{"compound": "BeCdO2", "space_group": "I-42d", "system": "nitrogen-for-oxygen substitution, 3.12% N substitution", "method": "DFT (PBEsol)", "remark": "doubtful", "calculated largest energy gap near the Fermi level [eV]": 0.592}
{"compound": "ordered In0.5Al2.5N2As", "space_group": "R3", "method": "DD-RSH-CAM", "calculated largest energy gap near the Fermi level [eV]": 1.606, "calculated gap between the highest occupied and lowest unoccupied levels [eV]": 1.606}
{"compound": "Y3Sc2InN6", "space_group": "P2/m", "system": "arsenic-for-nitrogen substitution (next to 2 Sc and 4 Y), 1 of 12 replaced", "method": "hybrid DFT (HSE06)", "calculated largest energy gap near the Fermi level [eV]": 1.223, "calculated gap between the highest occupied and lowest unoccupied levels [eV]": 1.223}
{"compound": "Sn5GeSi4", "space_group": "Cm", "method": "hybrid DFT (HSE06)", "calculated largest energy gap near the Fermi level [eV]": 0.846, "calculated gap between the highest occupied and lowest unoccupied levels [eV]": 0.846}
{"compound": "Ag2CdSnS2Se2", "space_group": "C2", "system": "neutral interstitial tin, supercell of 32 atoms", "method": "TPSS", "calculated largest energy gap near the Fermi level [eV]": 0.517, "calculated gap between the highest occupied and lowest unoccupied levels [eV]": 0.517}
{"compound": "YSc5N6", "space_group": "P4/mmm", "system": "neutral nitrogen vacancy defect (site 3 of 4), supercell of 48 atoms", "method": "hybrid DFT (HSE06)", "calculated largest energy gap near the Fermi level [eV]": 0.309, "calculated gap between the highest occupied and lowest unoccupied levels [eV]": 0.000}
{"compound": "Cs2GeSe4", "space_group": "C2/m", "method": "hybrid DFT (HSE06)", "calculated largest energy gap near the Fermi level [eV]": 2.678, "calculated gap between the highest occupied and lowest unoccupied levels [eV]": 2.678}
{"compound": "ScIn2CrS6", "space_group": "R3", "system": "neutral scandium antisite on the indium site (site 1 of 2), supercell of 40 atoms", "method": "DFT (r2SCAN)", "calculated largest energy gap near the Fermi level [eV]": 1.689, "calculated gap between the highest occupied and lowest unoccupied levels [eV]": 1.689}
{"compound": "AgZn3GaS5", "space_group": "P1", "system": "thallium-for-zinc substitution (site 4 of 6), 1 of 12 replaced", "method": "DD-PBE0", "calculated largest energy gap near the Fermi level [eV]": 0.947, "calculated gap between the highest occupied and lowest unoccupied levels [eV]": 0.903, "total spin magnetic moment of the cell [μB]": 1, "largest local magnetic moment (spin contribution) [μB]": 0.211}
{"compound": "LiTl2GaF6", "space_group": "P-3m1", "system": "neutral fluorine vacancy defect, supercell of 30 atoms", "method": "GW (G0W0 from r²SCAN)", "calculated largest energy gap near the Fermi level [eV]": 3.561, "calculated gap between the highest occupied and lowest unoccupied levels [eV]": 2.641}
{"compound": "Cs2Li2TiO4", "space_group": "P-1", "method": "CAM-B3LYP", "calculated largest energy gap near the Fermi level [eV]": 8.547, "calculated gap between the highest occupied and lowest unoccupied levels [eV]": 8.547}
{"compound": "CuSiO3", "space_group": "Pmma", "system": "phosphorus-for-oxygen substitution (2-fold site), 1 of 18 replaced", "method": "r²SCAN+rVV10", "remark": "not the ground state", "calculated largest energy gap near the Fermi level [eV]": 1.558, "calculated gap between the highest occupied and lowest unoccupied levels [eV]": 0.475, "experiment": "undoped CuSiO3 (dehydrated dioptase, R-3): band gap = 3.52 eV (powder, 300 K, UV-VIS reflectance)"}
{"compound": "CdZn5S6", "space_group": "R3", "system": "bromine-for-sulfur substitution (site 4 of 4), 1 of 12 replaced", "method": "EV93", "calculated largest energy gap near the Fermi level [eV]": 2.431, "calculated gap between the highest occupied and lowest unoccupied levels [eV]": 0.000}
{"compound": "ZrNb3O6", "space_group": "R-3", "system": "molybdenum-for-niobium substitution, 1 of 12 replaced", "method": "hybrid DFT (HSE06)", "calculated largest energy gap near the Fermi level [eV]": 1.574, "calculated gap between the highest occupied and lowest unoccupied levels [eV]": 1.574, "total spin magnetic moment of the cell [μB]": 1, "largest local magnetic moment (spin contribution) [μB]": 0.710}
{"compound": "TiMn2S6", "system": "2D sheet", "method": "HISS", "calculated largest energy gap near the Fermi level [eV]": 0.870, "calculated gap between the highest occupied and lowest unoccupied levels [eV]": 0.870, "largest local magnetic moment (spin contribution) [μB]": 3.570}
{"compound": "Cr3GaTiSe8", "space_group": "R3m", "method": "B3LYP", "calculated largest energy gap near the Fermi level [eV]": 1.059, "calculated gap between the highest occupied and lowest unoccupied levels [eV]": 1.059, "largest local magnetic moment (spin contribution) [μB]": 3.022}